Computed values

Hf3PtS4Se4 in Cm, neutral Se vacancy (site 3 of 4), 24-atom cell, from the pure elements
functional: r2SCAN+rVV10
remark: doubtful: it includes the strain energy of another functional's geometry
E_form: 1.92 eV

CaF2 in Fm-3m, Mn substituting for Ca, 1 in 8
functional: r2SCAN+rVV10
energy of substitution: 4.29 eV

(010) Al2In2AsSb3 surface in P1, 11.0 Å thick
functional: hybrid DFT (HSE06)
calculated band gap: 1.12 eV

TiIrCo4 in F-43m
functional: DFT (LDA)
magnetization M: 1.00 μB/atom

(100) IrV9 surface in C2/m, 18.0 Å thick
functional: DFT (PBEsol)
nearest-neighbor distance averaged over all atoms: 2.477 Å
vertical distance between the film's topmost and bottommost nuclei: 16.59 Å
smallest interatomic separation: 2.355 Å

Al4Cu3 in R-3m
functional: r2SCAN+D3(BJ)
atomic volume: 13.4 Å³/atom

Ir3RuSi2 in Pmc21, Fe substituting for Ir (next to 6 Ir, 2 Ru and 5 Si), substituted fraction x = 1/12
functional: hybrid DFT (HSE06)
DOS within ~0.4 eV of EF: 0.300 states/eV per atom
spin polarization near EF: 1.47 %
net spin magnetization integrated over the cell: 3.725 μ_B
largest single-site spin moment (m_max): 3.385 μ_B

(11-20) Ag2CaS2 surface in P-3m1, 4.1 Å thick
functional: HISS
remark: doubtful: it includes the strain energy of another functional's geometry
surface energy γ: 0.57 J/m^2

TaMoRuCo5 in Amm2
functional: hybrid DFT (HSE06)
DOS within ~0.4 eV of EF: 0.419 states/eV per atom

Li3Hg2In3Se3S5 in P1
functional: hybrid DFT (HSE06)
atomic volume: 24.8 Å³/atom

Bi6Y5La in C2/m, Ge substituting for Bi (site 2 of 2), substituted fraction x = 1/18
functional: hybrid DFT (HSE06)
energy of substitution: 0.86 eV

GeBiSbTe4 in P2, neutral Sb interstitial, 28-atom cell, from the pure elements
functional: MACE-MPA-0 (machine-learned potential)
E_form: -0.33 eV

TiWO4 in P21, neutral missing O atom (site 4 of 4), 24-atom host supercell, chemical potentials taken from the elemental phases
functional: DFT (r2SCAN)
E_form: 5.06 eV

SnScO2 in R-3m
functional: DFT (LDA)
DOS within ~0.4 eV of EF: 0.122 states/eV per atom

(010) MgBaO2 surface in Pnma, 8.7 Å thick
functional: DFT (PBEsol)
conduction band minimum below the vacuum level: 1.53 eV

Hf2Ti3Rh in R-3m
functional: HSE03
DOS within ~0.4 eV of EF: 1.060 states/eV per atom

SnCuNi2 in Pmmm
functional: HSEsol+SOC
calculated band gap: 0.00 eV

SnNiTiS3, freestanding sheet
functional: r2SCAN+rVV10
work function Φ: 4.05 eV

Ga8N5P3 in P3m1, Se substituting for N (site 1 of 5), substituted fraction x = 1/15
functional: hybrid DFT (HSE06)
calculated E_LUMO − E_HOMO: 0.000 eV

ZrTeS4, neutral missing Te atom in a sheet, 36-atom supercell
functional: HISS
conduction band minimum below the vacuum level: 6.77 eV

hafnium diselenide in R-3m
functional: HSE06+D3
calculated smallest direct gap: 2.217 eV
observed: HfSe2 (1T, P-3m1): smallest direct gap 2.02 eV (reflectivity)

(110) Zn2Ca3Sr surface in P4/mmm, 10.5 Å thick
functional: DFT (r2SCAN)
nearest-neighbor distance averaged over all atoms: 3.226 Å
vertical distance between the film's topmost and bottommost nuclei: 9.168 Å
smallest interatomic separation: 3.042 Å

(110) Mn2NbZr surface in Fm-3m, 4.4 Å thick
functional: DFT (PBEsol)
work function Φ: 3.93 eV

strontium aluminate in Ama2, N substituting for O (site 1 of 3), x_N = 12.5%
functional: DFT (PBEsol)
net spin magnetization integrated over the cell: 1 μ_B
largest single-site spin moment (m_max): 0.569 μ_B